First-principles data

rev-vdW-DF2 run on CdCl2-type CoCl2, (0001) in-plane biaxial strain of -1.5% finished: volume per atom = 19.5 Å³ per atom [lab value: unstrained CoCl2 (R-3m): volume 21.09 Å³/atom (diffraction)]
GFN1-xTB (tight binding) run on Ti5CN4 (space group I4/m), +0.8% biaxial strain in the (001) plane finished: volume per atom = 9.4 Å³ per atom
PET-OMat-S (machine-learned potential) run on AgGa2 (space group P4/mmm) finished: volume per atom = 18.7 Å³ per atom
MACE-MPA-0 (machine-learned potential) run on B32 LiAl, (111) in-plane biaxial strain of +2% finished: volume per atom = 16.5 Å³ per atom
rigid-ion Morse (force field) run on Al2O3 (space group R3m), uniaxial strain ε = -1.5% along [11-20] finished: volume per atom = 8.8 Å³ per atom [lab value: unstrained Al2O3 (R-3c): volume 8.47 Å³/atom (300 K, diffraction)]
DFT-PBEsol run on Pt2Mo-type VNi2, uniaxial strain ε = +2% along [100] finished: volume per atom = 11.1 Å³ per atom [lab value: unstrained VNi2 (Immm): volume 11.57 Å³/atom (diffraction)]
DFT-PBE run on ScInAlN3 (space group Imm2) finished: volume per atom = 11.1 Å³ per atom
revPBE run on ordered Cd0.5Hg0.5S0.5Te0.5 (space group P3m1) finished: volume per atom = 32.6 Å³ per atom
GFN1-xTB (tight binding) run on Si5Ge3Sn2 (space group R3m), +0.75% biaxial strain in the (0001) plane finished: volume per atom = 24.8 Å³ per atom
DFT-PBEsol run on L10 FePd (space group P4/mmm), ferromagnetic (100) sheets with alternating magnetization finished: volume per atom = 13.2 Å³ per atom
DFT-PBEsol run on SrTiO3 (space group P63/mmc) finished: volume per atom = 12.2 Å³ per atom [lab value: SrTiO3 (Pm-3m): volume 11.85 Å³/atom (diffraction)]
Stillinger-Weber (force field) run on ordered Zn0.5Hg0.5S0.5Se0.5 (space group R3m), uniaxial strain ε = +1% along [11-20] finished: volume per atom = 24.1 Å³ per atom
PET-OMat-S (machine-learned potential) run on Pb3CdSe4 (space group R-3m) finished: volume per atom = 28.3 Å³ per atom
PET-OMat-S (machine-learned potential) run on ZrW2Mo (space group P2/m) finished: volume per atom = 17.2 Å³ per atom
DFT (LDA) run on AgAl (space group Cmmm), pressure: 10 GPa finished: volume per atom = 14.8 Å³ per atom [lab value: AgAl (R-3m) at ambient pressure: volume 17.18 Å³/atom (diffraction)]
DFT-PBEsol run on ordered Sn0.4Si0.6C (space group R3m), (10-10) in-plane biaxial strain of +1% finished: volume per atom = 12.7 Å³ per atom